| compound | symmetry | system | functional | result | measured |
|---|---|---|---|---|---|
| nickel oxide (NiO) | R-3m, no. 166 | substitutional Cu impurity at the Ni site (CuNi), 1/14 substitution | PBE0 | net spin moment of the cell 1 μB; largest spin moment on one atom 1.646 μB | - |
| TaV3Zr4C4N4 | P3m1, no. 156 | - | DFT-PBEsol | net moment 0.08 μB per atom | - |
| Zr2TiN3 | I4/mmm, no. 139 | (001)-oriented surface, t_film = 20.3 Å | DFT-PBE | work function 2.21 eV | - |
| CoPdNi6Ge4Si4 | Cm, no. 8 | - | DFT-PBE | density 7.195 g/cm³; mean distance to the nearest neighbour 2.337 Å; lattice constant a 10.84 Å; lattice constant b 6.675 Å; lattice constant c 7.979 Å; β of the conventional cell 132.6 ° | - |
| copper diselenide (CuSe2) | Pnnm, no. 58 | (100)-oriented surface, t_film = 7.4 Å | DFT-PBEsol | computed band gap 0.00 eV | bulk CuSe2 (Pa-3): band gap 0 eV (a metal, no gap) |
| ordered Hf0.25Zr0.75Mn2 | P3m1, no. 156 | - | PET-OMat-S (machine-learned potential) | shear modulus (Hill average) 34.28 GPa; Young's modulus (Hill average) 95.24 GPa; highest zone-centre vibration of the computed cell 292.6 cm⁻¹; energy of mixing from ZrMn2 and HfMn2 in the P63/mmc structure 0.814 meV/atom; Poisson's ratio (Hill average) 0.389; longitudinal speed of sound in a polycrystal 4.672 km/s | - |
| Hf2ZrPtS8 | - | 2D sheet | DFT-HSE06 | electron affinity 5.06 eV | - |
| Al4CoRu3 | Im-3m, no. 229 | - | DFT-r2SCAN | volume 12.8 Å³ per atom | - |